When cubic NiAlP (F-43m) is calculated with PBEsol, the volume is 13.3 Å³ per atom. When Be2STe (I-42d) (+3.6% biaxial strain in the (001) plane, other dimensions held) is calculated with DD-RSH-CAM, the calculated band gap is 3.23 eV. When Ta2Pt3 (I4/mmm) is calculated with HSE06, the formation energy is -0.73 eV per atom. When Cu2SnTe3 (Imm2) (+3% biaxial strain in the (010) plane, other dimensions held) is calculated with PBEsol, the lowest optical phonon at the zone centre (negative if imaginary) is 49.44 cm⁻¹. We ran PBEsol on monoclinic CsTlIn2Br4 (P2/m) (remark: without LO-TO splitting) and found that its highest zone-center phonon frequency is 100 cm⁻¹. When CoAlGe (P4/nmm) (+2% biaxial strain in the (110) plane, other dimensions held) is calculated with PBEsol, the net magnetic moment is 0.14 μB per atom. We ran PBEsol on hexagonal Zr4SnC2Se (P-6m2) and found that its elastic constant C33 is 274.2 GPa, its elastic constant C44 is 113.9 GPa, its Poisson's ratio (Hill average) is 0.231, its longitudinal speed of sound in a polycrystal is 6.189 km/s, its transverse speed of sound in a polycrystal is 3.660 km/s and its elastic Debye temperature is 471.2 K. When trigonal NaCaScF6 (P3) is calculated with r2SCAN, the static dielectric constant is 11.3. We ran PBEsol on tetragonal MnFe2Rh (I4/mmm) (remark: doubtful; without LO-TO splitting) and found that its highest zone-center phonon frequency is 256 cm⁻¹. When monoclinic NaAgFeBr4 (P2/m) is calculated with r2SCAN, the calculated band gap is 1.12 eV. We ran PET-OMAD-S (machine-learned potential) on Li2PtO3 (C2/m) (+1.5% uniaxial strain along [100]) and found that its volume is 9.3 Å³ per atom. We ran MACE-MPA-0 (machine-learned potential) on cubic TiCr2 (Fd-3m) ((001)-plane biaxial strain: -1.5%) and found that its volume is 13.4 Å³ per atom. Measurements on unstrained TiCr2 (P63/mmc) find a volume of 14.05 Å³/atom (diffraction). When tetragonal MoRu2Ag (P4/mmm) is calculated with PBEsol, the resistivity times mean free path, ρλ (mean over directions) is 5.429 10⁻¹⁶ Ω m², the resistivity times mean free path, ρλ (in the basal plane) is 4.448 10⁻¹⁶ Ω m², the resistivity times mean free path, ρλ (along c) is 9.715 10⁻¹⁶ Ω m², the Poisson's ratio (Hill average) is 0.335, the longitudinal speed of sound in a polycrystal is 5.415 km/s and the transverse speed of sound in a polycrystal is 2.697 km/s. When hexagonal Ga2C (P63/mmc) is calculated with r2SCAN, the lowest optical phonon at the zone centre (negative if imaginary) is 70.35 cm⁻¹. When ZrCoAs (F-43m) (+2.4% biaxial strain in the (001) plane) is calculated with SCAN0, the volume is 16.3 Å³ per atom. We ran r2SCAN on monoclinic Sr2Sn4Sb3As (Cm) and found that its formation energy is -0.52 eV per atom. We ran TPSS on CaScGe2 (Amm2) (on the lattice of YScGe2) and found that its density of states within about 0.2 eV of the Fermi level is 0.605 states/eV per atom and its mean Fermi velocity is 3.673 10⁵ m/s. We ran revTPSS on rhombohedral CoNiGeSi3 (R3m) (uniaxial [0001] strain of +0.8%) and found that its density of states within about 0.2 eV of the Fermi level is 0.205 states/eV per atom. When hexagonal HfZrCSe (P-6m2) (at the lattice parameters of HfZrCS) is calculated with PBEsol, the density of states within about 0.2 eV of the Fermi level is 0.163 states/eV per atom. When monoclinic Li2CrOF5 (Cm) is calculated with PBEsol+U, the net magnetic moment is 0.11 μB per atom. When tetragonal CaRhNiSi2 (I-4m2) is calculated with HSE06, the bulk modulus is 122 GPa. When rhombohedral BaCuZnIn (R3m) is calculated with r2SCAN+SOC, the volume is 26.2 Å³ per atom. We ran r2SCAN+rVV10 on monoclinic Sc2NbPt6Ni3 (C2/m) and found that its formation energy is -0.85 eV per atom. When monoclinic CuAuBi3 (P21/m) is calculated with PBEsol, the bulk modulus is 54 GPa.